Compound; Space group; Case; Method; Result; experimental value
beta-FeSi2; -; +1.5% biaxial strain in the (100) plane; DFT-PBEsol; cell volume per atom 12.4 Å^3/atom; unstrained FeSi2 (Cmce): volume 12.54 Å³/atom (diffraction)
ScMg3AlO6; R3m; -; DFT-PBEsol; electron band mass 0.43 m₀; -
Co3Pt2PdNi2; Pmmm; +2.4% uniaxial strain along [001]; MS1; "R(589 nm) 64.64 %; optical constant n at 589 nm 2.785; extinction coefficient at 589 nm 4.144; optical constant n at 193 nm 1.244; extinction coefficient at 193 nm 1.744"; -
La4InSnGe4; P4/m; -; optPBE-vdW; formation energy from the elements -0.79 eV atom⁻¹; -
Ru4RhNi; P3m1; at 2.5 GPa; PET-OMat-S (machine-learned potential); cell volume per atom 13.3 Å^3/atom; -
SnTe; P63/mmc; -; MS-B86bl; "N(E) within ~0.2 eV of EF 0.178 states/eV per atom; average Fermi velocity 6.443 10⁵ m/s; total energy with respect to the I4/mmm structure -8.37 meV atom⁻¹"; -
ordered W0.5Mo0.5Co; P4/mmm; -; DFT (r2SCAN); "c13 185.6 GPa; c33 471.3 GPa; c44 171.5 GPa; Voigt-Reuss-Hill Poisson ratio ν_VRH 0.300; longitudinal wave speed cL in a polycrystal 6.019 km/s; speed of sound (shear waves, polycrystal) 3.216 km/s"; -
SnAu2Br8; P-1; -; B3LYP; calculated band gap 0.82 eV; -